At the a hybrid's calculation of manganese's light (HSE06 ΔSCF on r2SCAN+U's structure, scaled to measurement) level, MgZnCl4 (I-4) shows a Mn²⁺ photoluminescence (PL) energy of 2.28 eV.

According to a hybrid's calculation of manganese's light (HSE06 ΔSCF on r2SCAN+U's structure, scaled to measurement), Na2MgCl4 (Pbam) has a Mn²⁺ photoluminescence (PL) energy of 1.99 eV.

At the a hybrid's calculation of manganese's light (HSE06 ΔSCF on r2SCAN+U's structure, scaled to measurement) level, cadmium(II) sulfate (P6222) shows a Mn²⁺ photoluminescence (PL) energy of 2.29 eV.

At the a hybrid's calculation of manganese's light (HSE06 ΔSCF on r2SCAN+U's structure, scaled to measurement) level, BaZnBr4 (I41/a) shows a Mn²⁺ photoluminescence (PL) energy of 2.27 eV.